compound & space group & method & remark & theoretical energy gap [eV] & experiment \\
\hline
tetragonal In$_{2}$TeO$_{6}$ & P4$_{2}$/mnm, #136 & HSE06 & - & 2.5 & - \\
hexagonal TmBe$_{3}$N$_{3}$ & P6$_{3}$/mmc, #194 & r2SCAN & 4f levels left out & 1.7 & - \\
cubic BeGa$_{2}$O$_{4}$ & Fd$\bar{3}$m, #227 & r2SCAN & - & 4.8 & - \\
MgAl2S4 & R3m & r2SCAN & - & 2.5 & MgAl2S4 (Pnma): optical gap = 4.33 eV (at 13 K, by optical absorption, on a single crystal) \\
monoclinic Tl$_{2}$Cu$_{2}$SiS$_{4}$ & C2/c, #15 & HSE06 & - & 2.4 & - \\
tetragonal K$_{2}$SrTa$_{2}$O$_{7}$ & I4/mmm, #139 & HSE06 & - & 3.6 & optical gap = 3.8 eV (roughly, at an unstated temperature, by diffuse reflectance, on a powder) \\
Sc2HfO4I2 & P-3m1 & DD-r²SCANH with spin-orbit coupling & - & 2.8 & - \\
antiperovskite Mn$_{3}$GaC & Pm$\bar{3}$m, #221 & PBEsol & - & 0.0 & - \\
Lu5ScGa10O24 & C2 & HSE06 & - & 4.7 & - \\
orthorhombic KLiO & Cmce, #64 & r²SCAN+rVV10 & - & 3.3 & - \\
tetragonal SrLu$_{11}$Ir$_{12}$ & P4/mmm, #123 & r2SCAN & - & 0.0 & - \\
Sc3Sn7 & Cmmm & r2SCAN & - & 0.0 & - \\